Yb5Ge4 (Pnma): calculated and measured properties

### Volume
| source | value | notes |
|---|---|---|
| r2SCAN | 23.96 Å³/atom | calculated |
| measured | 23.88 Å³/atom | diffraction |